Within GGA-PBEsol, Heusler Ni2VSn (Fm-3m) is found to have a calculated band gap of 0.00 eV.

Within r²SCAN, 15R-ZnS (R3m) is found to have a magnetic moment of 0.00 μB per atom.

Within r2SCAN+rVV10, Cs3Mg2HgBi3 (Pmmn) is found to have a density of 6.26 g/cm³, an energy above competing phases of 30 meV/atom and a cohesive energy of 2.13 eV/atom.

Within r²SCAN, Sc2Pt3Zn (P4/mmm) is found to have a magnetic moment of 0.00 μB per atom.

GeSe$_{2}$ (germanium(IV) selenide) (Fdd2) was studied in r2SCAN+rVV10, where its density equals 4.38 g/cm³, its energy above competing phases equals 11 meV/atom and its cohesive energy equals 3.44 eV/atom. Experimentally, GeSe2 (layered, α-GeS2 type, P21/c) has a density of 4.39 g/cm³. Experimentally, GeSe2 (phase not stated) has a cohesive energy of 3.14 eV per atom (heats of formation).

Cr$_{9}$PdRb$_{2}$S$_{16}$ (P$\bar{1}$) was studied in r²SCAN, where its density equals 3.94 g/cm³, its energy above competing phases equals 23 meV/atom and its cohesive energy equals 4.08 eV/atom.

AuLi$_{2}$NaO$_{2}$ (Pnnm) was studied in r2SCANh, where its calculated least direct gap equals 3.67 eV, its density equals 6.06 g/cm³ and its energy above competing phases equals 19 meV/atom.

PtHgSe$_{3}$ (R$\bar{3}$) was studied in r2SCAN+rVV10 (remark: the crystal is unstable), where its energy given off on taking up O2 equals 2.59 eV per molecule.

Within r²SCAN, RuNi$_{2}$Ta$_{2}$ (I4/mmm) is found to have a magnetic moment of 0.00 μB per atom.

NiAs-type cobalt monoselenide was studied in r2SCAN+rVV10, where its formation energy equals -0.24 eV per atom. In the lab, it shows a formation enthalpy of -14.6 kcal/mol (298 K).

Within r2SCANh, wurtzite gallium monophosphide (P6$_{3}$mc) is found to have a calculated band gap of 2.24 eV. Measurements on GaP (P63mc) find a band gap of 2.19 eV (nanostructure, film, 10 K, photoluminescence excitation).

Ni$_{4}$LuGeB (F$\bar{4}$3m) was studied in r²SCAN, where its formation energy equals 0.03 eV per atom.

Au$_{2}$Y$_{3}$ (P4/mbm) was studied in GGA-PBE, where its density equals 8.60 g/cm³, its energy above competing phases equals 32 meV/atom, its cohesive energy equals 4.46 eV/atom and its states at Fermi level equals 1.36 per eV per atom.

Within r²SCAN, MnO2 (C2/m) (remark: the magnetic order is undecided) is found to have a magnetic moment of 0.20 μB per atom.

AlSiCN (Pmc2$_{1}$) was studied in r²SCAN, where its formation energy equals -0.93 eV per atom.

BiY$_{4}$O$_{4}$Br (Imma) was studied in HSE, where its calculated least direct gap equals 1.88 eV.